Simulation summary

1. Sr2Zn3O5 (Immm), at 4 GPa: DFT (PBE) a-axis length 3.335 angstrom, b lattice parameter 4.215 angstrom, c lattice constant 18.39 angstrom, mass per unit volume 5.800 g/cc, average nearest-neighbour interatomic distance 2.118 angstrom, average Sr-site bond length (8 nearest neighbors) 2.656 angstrom
2. PbZrO$_{3}$ (lead zirconate) (Amm2, No. 38), +3% isotropic strain within the (001) plane: DFT (PBEsol) a-axis length 4.238 angstrom, b lattice parameter 6.037 angstrom, c lattice constant 5.834 angstrom, mass per unit volume 7.708 g/cc, average nearest-neighbour interatomic distance 2.112 angstrom, minimum first-shell coordination distance d$_{min}$ of Zr 2.032 angstrom; vs lab value: PbZrO3 (Amm2): a = 4.134, b = 5.89, c = 5.897 Å (diffraction, on the paper's own axes); unstrained PbZrO3 (Pbam): density 8.3 g/cm³
3. PtPdGeSi (Pm, No. 6): DFT (PBEsol) a-axis length 5.676 angstrom, b lattice parameter 3.568 angstrom, c lattice constant 6.069 angstrom, mass per unit volume 10.87 g/cc, average nearest-neighbour interatomic distance 2.458 angstrom, lattice parameter β (conventional cell) 90.01 degrees
4. Li$_{2}$Al$_{2}$SiGe$_{3}$O$_{12}$ (P1, No. 1), uniaxially strained by -1.6% along [100]: DFT (PBE) a-axis length 5.349 angstrom, b lattice parameter 6.552 angstrom, c lattice constant 6.611 angstrom, mass per unit volume 3.917 g/cc, average nearest-neighbour interatomic distance 1.764 angstrom, minimum first-shell coordination distance d$_{min}$ of Ge 1.713 angstrom